When CdS (P63mc) (on the lattice of CdSe) is calculated with AM05, the G_VRH is 18.96 GPa, the aggregate Young's modulus Y (VRH) is 46.51 GPa, the single-crystal elastic constant C11 is 55.97 GPa, the single-crystal elastic constant C12 is 17.53 GPa and the single-crystal elastic constant C13 is 12.44 GPa. As measured, unstrained CdS (B4 (α-ZnS type), P63mc) has a C12 of 52.08 GPa (300 K). As measured, unstrained CdS (P63mc) has a C11 of 90.7 GPa. As measured, unstrained CdS (hexagonal, P63mc) has a shear modulus of 15 GPa (293 K, polycrystal average from single-crystal data) and a Young's modulus of 42 GPa (polycrystal, 293 K). As measured, unstrained CdS (wurtzite, P63mc) has a C13 of 46.3 GPa.

We ran MACE-MPA-0 (machine-learned potential) on wurtzite GaAs (P63mc) (+1.2% uniaxial strain along [0001]) and found that its energy relative to the unstrained structure is 1.317 meV per atom and its uniaxial stress (tension positive) is 1.467 GPa.

When Li2NbBiO6 (R3) (R3 order with 50% unlike pairs) is calculated with PET-OMAD-S (machine-learned potential), the energy relative to the R3 ordering with 70% unlike pairs is 81.47 meV per atom.

We ran HSE06 on Ga3PAs2 (I-4m2, #119) and found that its calculated Eg^dir is 2.052 eV.